Simulation summary

Compound	Space group	Case	Theory	Remark	Result	experiment
orthorhombic Mo₄Ru₅Rh₃Co₄	Fmm2	-	r²SCAN	-	DOS within ~0.4 eV of E_F 0.794 states/eV per atom	-
Sr2InSn	Fm-3m	neutral Sn vacancy, 32-atom cell	HSE12s	-	DOS within ~0.4 eV of E_F 0.546 states/eV per atom	-
triclinic SiO₂ (silica)	P1	niobium replacing silicon (Nb(Si)) (site 2 of 4), 12.5% Nb	r²SCAN	-	total magnetic moment per cell 1 Bohr magnetons	-
MgAl4O7	C2/c	neutral Mg vacancy, 48-atom cell	HSE	-	average nearest-neighbor outward relaxation at the defect site 0.129 Å; maximum atomic displacement in the host lattice 0.376 Å	-
monoclinic CoCu₂Al₄	Cm	(010)-oriented surface, 6.9 Å film	DFT-LDA	-	DOS within ~0.2 eV of E_F 0.574 states/eV per atom	-
Zr3Ta2AlC2	P3m1	(11-20) surface, 6.3 Å film	HISS	-	computed band gap E_g 0.0 eV	-
CaBi	-	(101̄0) thin film, about 13 Å thick	rev-vdW-DF2	doubtful	DOS within ~0.2 eV of E_F 0.305 states/eV per atom	-
orthorhombic LuCuCoAsP	C222₁	-	SevenNet-l3i5 (machine-learned potential)	doubtful: it relaxed to a cell whose proportions differ from the given one's by over 8%	E_form -0.7 eV per atom	-
monoclinic In₃NP₂	Cm	-	HSE	-	computed electronic gap between occupied and empty levels 0.049 eV	-
orthorhombic La₂Au₃Cu	Pmm2	neutral lanthanum antisite on the gold site (La(Au)) (next to 3 Au), 24-atom cell	GGA-PBEsol	-	DOS within ~0.4 eV of E_F 0.727 states/eV per atom	-
monoclinic La₂In₂Zn₂TeSe₅	Pm	-	AM05	-	conduction-band effective mass 0.33 m0	-
MgSc2Pt2	P4/mbm	(100) surface, 11.2 Å film	GGA-PBEsol	doubtful	DOS within ~0.2 eV of E_F 0.807 states/eV per atom	-
hexagonal Nb₂WCN₂	P6̄m2	-	v2-sregTM	-	DOS within ~0.2 eV of E_F 0.260 states/eV per atom	-
CsKLiAlH6	F-43m	-	AM05	-	directionally averaged hole effective mass (harmonic mean) 0.667 m0; isotropic shear modulus μ (Hill approximation) 16.92 GPa; E_VRH 41.93 GPa; highest zone-center phonon frequency of the computed cell 1377 cm⁻¹; Poisson's ratio (Voigt–Reuss–Hill average) 0.239; v_L (polycrystal) 4.330 km s⁻¹	-
tetragonal Hf₂TiSi₂	P4/mbm	-	r²SCAN	-	E_form -0.8 eV per atom	-
rhombohedral Pt₃Se₄	R3̄m	neutral platinum monovacancy (V(Pt)) (next to 6 Se), 28-atom cell	GFN1-xTB (tight binding)	-	DOS within ~0.4 eV of E_F 0.476 states/eV per atom	-
tetragonal ZrTi₄	I4/m	(101)-oriented surface, 10.5 Å film	optB88-vdW	doubtful: it includes the strain energy of another functional's geometry	E_surf 2.1 J m⁻²	-
Mg5Sn2	Ibam	(110) surface, 13.1 Å film	r²SCAN	-	E_surf 0.5 J m⁻²	-
α′-alane	-	-	TPSSh	-	computed width of the largest electronic gap close to E_F 4.448 eV; computed electronic gap between occupied and empty levels 4.448 eV	AlH3 (R-3c): optical gap 3.72 eV (powder, UV-vis diffuse reflectance absorption edge)
FrLiPo	P4/nmm	(100) surface, 15.4 Å film	HSE	-	computed band gap E_g 1.9 eV	-
tetragonal Sc₃Zn₂In	P4/mmm	-	PET-OMat-S (machine-learned potential)	-	volume 20 Å3/atom	-
trigonal HfSn₂Se₆	P3̄m1	neutral selenium monovacancy (V(Se)) (site 3 of 3), 36-atom cell	r2SCAN+D3(BJ)	-	average nearest-neighbor outward relaxation at the defect site 0.023 Å; maximum atomic displacement in the host lattice 0.623 Å	-
Ca2Au3Zn4Sn	C222	In substituting for Au (8-fold site), 1 in 9	GAM	doubtful: it includes the strain energy of another functional's geometry	ΔE_sub 0.5 eV	-
rhombohedral InSnI₃	R3̄	(112̄0)-oriented surface, 8.0 Å film	HSE	-	electron affinity (EA) 3.3 eV	-
orthorhombic Hf₃Ti₃Al₂	Pmm2	-	PBEsol+DMFT	-	largest paramagnetic-state d-shell local moment at long times 0.193 Bohr magnetons; largest instantaneous d-shell magnetic moment 1.656 Bohr magnetons; quasiparticle mass enhancement 1.129	-
HfZr3Zn2In5	Pm	-	rVV10	doubtful: it includes the strain energy of another functional's geometry	E_form -0.2 eV per atom	-
Li2TiF6	P42/mnm	O substituting for F (site 1 of 2), 4.17% O	r²SCAN	-	total magnetic moment per cell 1 Bohr magnetons; maximum spin magnetic moment on a single atom 0.747 Bohr magnetons	-
MgTl2SiSe4	I-42m	Bi substituting for Se, 1 in 16	PET-OMat-S+D3(BJ) (machine-learned potential)	-	ΔE_sub 2.4 eV	-
hexagonal Mg₂Co₃Ga	P6₃/mmc	-	GGA-PBEsol	-	total magnetic moment per atom 0.6 μB per atom	-
Ti5C3Si2	R-3m	W substituting for Ti (site 1 of 3), 1 in 20	r²SCAN	-	ΔE_sub 1.4 eV	-
MoPd3Rh5	Imm2	-	r²SCAN	-	average distance between Rh and its 12 nearest neighbours 2.721 Å	-
orthorhombic Ta₂WMn	Pmma	-	GGA-PBEsol	-	lowest Γ-point phonon frequency excluding acoustic modes (imaginary reported as negative) 88.09 cm⁻¹	-